First-principles data

Calculations on a germanium substitutional on phosphorus (site 5 of 5) in trigonal Ga₆P₅As (space group P3m1) (x_Ge = 5%) with DFT-r2SCAN yield an a-axis lattice constant of 3.869 Å, a lattice constant c of 19.22 Å, an average distance from the dopant site to its 4 nearest neighbors of 2.414 Å and a volume change per atom of 0.549 %.

With DFT-PBEsol, we obtain for CuPt-ordered Ga₂AsSb an a-axis lattice constant of 4.168 Å, a lattice constant c of 20.44 Å, a crystal density of 5.447 g/cc, a mean nearest-neighbour (NN) spacing of 2.503 Å and a shortest interatomic distance d_min of 2.450 Å.

Calculations on a manganese substitutional on titanium in tetragonal titanium vanadium carbide (TiVC₂) (space group P4/mmm) (site fraction 1/8) with DFT-PBEsol yield an a-axis lattice constant of 2.962 Å, a lattice constant c of 4.179 Å, an average distance from the dopant site to its 6 nearest neighbors of 2.053 Å and a volume change per atom of -1.144 %.

Calculations on MnSbSe2I (space group C2/m) with DFT-PBEsol yield an a-axis lattice constant of 13.09 Å, a unit cell dimension b of 4.002 Å, a lattice constant c of 9.851 Å, a crystal density of 5.942 g/cc, a mean nearest-neighbour (NN) spacing of 2.662 Å and an angle between the a and c axes of the conventional cell of 91.58 °. As measured, MnSbSe2I (C2/m) has a = 13.319, b = 4.036, c = 10.105 Å (153 K, X-ray diffraction, on the paper's own axes).

With DFT-r2SCAN, we obtain for Al substituting for Cd in CdSb (space group Pbca) (12.5% Al) an a-axis lattice constant of 6.477 Å, a unit cell dimension b of 8.325 Å, a lattice constant c of 8.666 Å, an average distance from the dopant site to its 5 nearest neighbors of 2.863 Å and a volume change per atom of -0.709 %.

Calculations on tetragonal cadmium zinc telluride (CdZnTe₂) (space group P4̄m2) with DFT-PBEsol yield an a-axis lattice constant of 4.413 Å, a lattice constant c of 6.306 Å, a crystal density of 5.854 g/cc, a mean nearest-neighbour (NN) spacing of 2.678 Å and an avg. distance from Zn to its 4 NNs of 2.642 Å.

Calculations on trigonal Mo₄SSe₄Te₃ (space group P3m1) with r²SCAN+D3(BJ) yield an a-axis lattice constant of 3.369 Å and a lattice constant c of 26.69 Å.

Calculations on a germanium substitutional on indium in rhombohedral copper indium diselenide (CuInSe₂) (space group R3m) (site fraction 1/7) with DFT-PBEsol yield an a-axis lattice constant of 4.069 Å, a lattice constant c of 20.04 Å, an average distance from the dopant site to its 4 nearest neighbors of 2.673 Å and a volume change per atom of -0.069 %.

With DFT-PBE, we obtain for a tin substitutional on aluminum (site 1 of 2) in trigonal indium aluminum phosphide (InAlP₂) (space group P3m1) (site fraction 1/8) an a-axis lattice constant of 4.080 Å, a lattice constant c of 13.32 Å, an average distance from the dopant site to its 4 nearest neighbors of 2.619 Å and a volume change per atom of 1.950 %.

With DFT-PBE, we obtain for monoclinic hafnium zirconium titanium nitride (Hf₂ZrTi₃N₆) (space group P2/m) an a-axis lattice constant of 5.420 Å, a unit cell dimension b of 3.131 Å, a lattice constant c of 7.675 Å and an angle between the a and c axes of the conventional cell of 90.20 °.

Calculations on Bi4Sb2Se3Te6 (space group Cm) with PBE+D3(BJ) yield an a-axis lattice constant of 22.19 Å, a unit cell dimension b of 4.264 Å, a lattice constant c of 10.17 Å, a crystal density of 7.403 g/cc, a mean nearest-neighbour (NN) spacing of 2.995 Å and an angle between the a and c axes of the conventional cell of 103.9 °.

Calculations on orthorhombic Ti₂GeSi₃ (space group C222) with DFT-r2SCAN yield an a-axis lattice constant of 4.840 Å, a unit cell dimension b of 8.591 Å and a lattice constant c of 8.340 Å.

Calculations on a gallium substitutional on aluminum (next to 12 Al) in tetragonal NiAl₇ intermetallic (space group I4/mmm) (x_Ga = 14.3%) with DFT-PBEsol yield an a-axis lattice constant of 3.921 Å, a lattice constant c of 15.65 Å, an average distance from the dopant site to its 12 nearest neighbors of 2.843 Å and a volume change per atom of 0.471 %.

Calculations on an arsenic substitutional on selenium (site 2 of 2) in trigonal Cd₃S₂Se (space group P3m1) (x_As = 16.7%) with DFT-r2SCAN yield an a-axis lattice constant of 4.203 Å, a lattice constant c of 20.82 Å, an average distance from the dopant site to its 4 nearest neighbors of 2.590 Å and a volume change per atom of -0.129 %.

With DFT-PBEsol, we obtain for WO3 (space group Pmmn) (under -1% of biaxial strain in the (100) plane) an a-axis lattice constant of 5.284 Å, a unit cell dimension b of 5.355 Å and a lattice constant c of 3.875 Å.

Calculations on an antimony substitutional on zinc in rhombohedral IGZO (InGaZnO₄) (space group R3m) (site fraction 1/4) with DFT-PBEsol yield an a-axis lattice constant of 3.343 Å, a lattice constant c of 26.50 Å, an average distance from the dopant site to its 4 nearest neighbors of 2.194 Å and a volume change per atom of 4.826 %.

With DFT-PBE, we obtain for a gallium substitutional on zinc (site 3 of 4) in monoclinic Zn₄S₃Se (space group Pm) (x_Ga = 25%) an a-axis lattice constant of 6.357 Å, a unit cell dimension b of 4.009 Å, a lattice constant c of 6.955 Å, an average distance from the dopant site to its 4 nearest neighbors of 2.519 Å and a volume change per atom of 5.377 %.

With DFT-PBE, we obtain for a zinc substitutional on lithium in cubic lithium calcium iridium hydride (LiCaIrH₆) (space group F4̄3m) (site fraction 1/4) an a-axis lattice constant of 7.063 Å, an average distance from the dopant site to its 12 nearest neighbors of 2.485 Å and a volume change per atom of 1.438 %.

Calculations on MgCdZn2O4 (space group Pm) with DFT (LDA) yield an a-axis lattice constant of 5.292 Å, a unit cell dimension b of 3.272 Å and a lattice constant c of 11.49 Å.

Calculations on BiSbS3 (space group Cm) with PBE+D3(BJ) yield an a-axis lattice constant of 14.30 Å, a unit cell dimension b of 3.845 Å, a lattice constant c of 8.826 Å, a crystal density of 5.859 g/cc, a mean nearest-neighbour (NN) spacing of 2.579 Å and an angle between the a and c axes of the conventional cell of 94.16 °.

With DFT-PBEsol, we obtain for a magnesium substitutional on lithium in Nowotny–Juza lithium zinc nitride (site fraction 1/16) an a-axis lattice constant of 4.893 Å, an average distance from the dopant site to its 4 nearest neighbors of 2.101 Å and a volume change per atom of 2.591 %.

With r²SCAN+D3(BJ), we obtain for stibnite antimony trisulfide (space group Pnma) an a-axis lattice constant of 11.44 Å, a unit cell dimension b of 3.833 Å, a lattice constant c of 11.16 Å, a crystal density of 4.610 g/cc, a mean nearest-neighbour (NN) spacing of 2.506 Å and an average spacing between adjacent layers of 5.720 Å. Experiment gives it a = 11.33, b = 3.83, c = 11.25 Å (diffraction, on the paper's own axes) and a density of 4.6276 g/cm³ (stibnite, 298 K, X-ray diffraction).

With DFT (LDA), we obtain for Cl substituting for O in rutile VO2 (space group P42/mnm) (1 in 16) an a-axis lattice constant of 4.582 Å, a lattice constant c of 2.780 Å, an average distance from the dopant site to its 3 nearest neighbors of 2.300 Å and a volume change per atom of 4.113 %.

Calculations on Ti2Pt2GeSi (space group R3m) with DFT-PBEsol yield an a-axis lattice constant of 4.153 Å and a lattice constant c of 20.37 Å.